First-principles data

r2SCAN+D4 run on 1T-HfTe₂ finished: shear modulus of elasticity = 19 GPa, elastic modulus (E) = 44 GPa
r2SCAN+rVV10 run on chalcopyrite ZnGeAs₂ finished: V/N = 22.3 A^3/atom [experiment: volume 22.40 Å³/atom (diffraction)]
r2SCAN+rVV10 run on TiGe in Pnma finished: average formation energy E_f for a vacancy set = 1.78 eV
r²SCAN run on rhombohedral Zn₃AgSc₄ in R3̄m, No. 166 finished: V/N = 18.9 A^3/atom
r2SCAN+rVV10 run on trigonal Zr₅Te₆ in P3̄m1, No. 164 finished: crystallographic density Dx = 7.14 g/cc, decomposition energy ΔEd (compound minus competing phases) = 21 meV atom⁻¹, E_coh per atom = 5.14 eV atom⁻¹, density of states at the Fermi level = 0.48 per eV per atom
the study of a defect (r2SCAN, against HSE06's band edges, with one trapped carrier's self-interaction removed) run on Ca4Bi6O13 in Amm2, interstitial Li finished: defect formation energy at mid-gap under the most favorable growth conditions = 0.34 eV, interstitial formation energy at mid-gap (elemental reference) = -1.61 eV
r²SCAN run on triclinic V₂PdO₆ in P1̄, No. 2 finished: V/N = 11.5 A^3/atom
r²SCAN run on hexagonal Ga₃Nb₂Zr₃ in P6₃/mcm, No. 193 finished: magnetic moment = 0.00 μ_B/atom